Nb2HfO6 [C2/c] by DFT (PBEsol) => average volume per atom 11.8 Å3/atom
orthorhombic TaVNi4 [Pmmn] by DFT (PBEsol) => average volume per atom 12.0 Å3/atom
CdSc2HfO6 [P-6m2] by SevenNet-0 (machine-learned potential) => average volume per atom 13.6 Å3/atom
orthorhombic K2PdSe2 [Cmc2_1] by OFR2 => average volume per atom 27.1 Å3/atom
rhombohedral cesium iodate [R3m], -2.4% biaxial strain in the (0001) plane by PBEsol+D3(BJ) => average volume per atom 17.9 Å3/atom; vs observed: unstrained CsIO3 (R3m): volume 20.37 Å³/atom (296 K, diffraction)
monoclinic KH2PO3S [Cm] by DFT (PBEsol) => average volume per atom 14.1 Å3/atom; vs observed: volume 14.40 Å³/atom (293 K, diffraction)
In3GaSe3S [Cm] by MACE-MPA-0+D3(BJ) (machine-learned potential) => average volume per atom 28.1 Å3/atom
triclinic C10H12O8 [P-1], at 6 GPa by r²SCAN+D3(BJ) => average volume per atom 7.6 Å3/atom; vs observed: C10H12O8 (P-1) at ambient pressure: volume 9.93 Å³/atom (295 K, diffraction)
cubic TiMo3 [Fm-3m], at 5 GPa by hybrid DFT (HSE06) => average volume per atom 15.0 Å3/atom
monoclinic Ba2SrWO6 [C2/m] by DFT-LDA => average volume per atom 15.2 Å3/atom
tetragonal CuGa4AlTe8 [P-42m], +1.5% uniaxial strain along [001] by DFT (r2SCAN) => average volume per atom 30.7 Å3/atom
tetragonal carbon disulfide [P4_2/mnm], +2.25% biaxial strain in the (001) plane by PET-OMAD-S+D3(BJ) (machine-learned potential) (remark: doubtful: it relaxed to a cell whose proportions differ from the given one's by over 8%) => average volume per atom 24.4 Å3/atom
Hf2Co3NiSi4 [C222] by HISS => average volume per atom 12.9 Å3/atom
cubic tribarium tungstate [Fm-3m], at 10 GPa by DFT (PBEsol) => average volume per atom 15.8 Å3/atom
Cd3Zn2Se3Te2 [R3m], at 2 GPa by MACE-MPA-0 (machine-learned potential) => average volume per atom 23.1 Å3/atom
tetragonal Hg2ZnSe2Te [I-4m2] by Stillinger-Weber (force field) => average volume per atom 27.8 Å3/atom
rhombohedral W3VCrN5 [R3m] by PET-OMat-S (machine-learned potential) (remark: not the ground state) => average volume per atom 9.7 Å3/atom
La12In3Al [P4/mmm] by DFT (PBEsol) => average volume per atom 30.3 Å3/atom
rock-salt MgS [Fm-3m] by DFT (PBEsol) => average volume per atom 17.4 Å3/atom; vs observed: volume 17.61 Å³/atom (diffraction)
tetragonal CuSnSb2 [I-42d], at 1.5 GPa by DFT (PBEsol) => average volume per atom 28.3 Å3/atom
trigonal AlInSi2O6 [P312] by rev-vdW-DF2 => average volume per atom 12.9 Å3/atom
V2CrFe [Fm-3m] by DFT (r2SCAN) (remark: doubtful: a missing or small moment may come from starting with too little spin, or none) => average volume per atom 11.8 Å3/atom
BSc3N4 [Imm2] by DFT (r2SCAN) => average volume per atom 12.4 Å3/atom
tetragonal Sr2TaPt4Si3 [P-4m2] by PET-OMat-S (machine-learned potential) => average volume per atom 19.2 Å3/atom
InSeCl [Pmmn] by HSE06+D3 => average volume per atom 26.5 Å3/atom
cubic K2TaBr6 [Fm-3m], -0.75% biaxial strain in the (001) plane by DFT (PBEsol) => average volume per atom 30.4 Å3/atom
tetragonal HfSiS [P4/nmm] by DFT (PBEsol) => average volume per atom 16.3 Å3/atom; vs observed: volume 16.52 Å³/atom (diffraction)
orthorhombic NiAg2CuSn2 [Immm] by TM => average volume per atom 17.3 Å3/atom
cubic Ir3CuN [Pm-3m] by vdW-DF-C09 => average volume per atom 13.0 Å3/atom
δ-Pd2Al3 by DFT (r2SCAN) => average volume per atom 15.9 Å3/atom
trigonal InSiS3 [P-31m] by MACE-MPA-0+D3(BJ) (machine-learned potential) => average volume per atom 21.6 Å3/atom
TiCuB [P-3m1], -3% biaxial strain in the (0001) plane by DFT (r2SCAN) => average volume per atom 11.2 Å3/atom